Calculated properties

* In<sub>3</sub>Te<sub>2</sub> (C2/m, no. 12): r2SCAN meta-GGA density of states within about 0.4 eV of the Fermi level 0.316 states/eV per atom
* Hf2SnS5Se, neutral Hf vacancy (next to 6 S) in a sheet, 27-atom cell: HSEsol (remark: doubtful) electron affinity 4.98 eV
* RhCo3 (P63/mmc), (0001) surface, 4.1 Å film: DFT (PBEsol) work function 5.11 eV
* SnAu<sub>8</sub> (I4/mmm, no. 139): MS-B86bl theoretical band gap 0.00 eV
* GaIn<sub>7</sub>Te<sub>3</sub>Se<sub>5</sub> (P3m1, no. 156), neutral V<sub>In</sub> (site 2 of 7), 48-atom cell: HSE06+D3(BJ) theoretical gap between filled and empty levels 0.000 eV
* AlAu<sub>6</sub>La<sub>2</sub> (P-3m1, no. 164), (11-20) face, 12.5 Å film: r²SCAN+SOC work function 4.30 eV
* BaH<sub>2</sub>TeO<sub>2</sub>F<sub>4</sub> (Pmn2<sub>1</sub>, no. 31), (100) face, 4.1 Å film: HISS theoretical smallest direct gap 7.295 eV; vs experimental value: bulk BaH2TeO2F4 (Pmn21): optical gap 5.9 eV
* Ba3AlN3 (P63/m), neutral Al interstitial, 42-atom cell: r²SCAN+D4 net spin moment of the cell 1 μB, largest spin moment on one atom 0.086 μB
* Rb<sub>4</sub>FrH<sub>5</sub> (Immm, no. 71), F<sub>H</sub> (site 1 of 3), 1 in 15: DD-RSH-CAM theoretical widest gap near the Fermi level 5.536 eV, theoretical gap between filled and empty levels 5.536 eV
* wurtzite-stannite HgCu<sub>2</sub>SiS<sub>4</sub>, Pt<sub>Hg</sub>, 1 in 4: r2SCAN meta-GGA lattice constant a 7.593 Å, lattice constant b 6.340 Å, lattice constant c 6.263 Å, mean distance from the doped site to its 4 nearest neighbours 2.410 Å, change in volume per atom -1.961 %
* AlY<sub>4</sub>Cl<sub>5</sub> (P-1, no. 2), neutral V<sub>Y</sub> (next to 2 Al and 4 Cl), 30-atom cell: r2SCAN meta-GGA density of states within about 0.4 eV of the Fermi level 0.334 states/eV per atom
* MoNb<sub>4</sub>SSe<sub>9</sub> (R3m, no. 160), Sb<sub>Se</sub> (site 8 of 9), 11.1% Sb: rVV10 (remark: doubtful) net spin moment of the cell 0.461 μB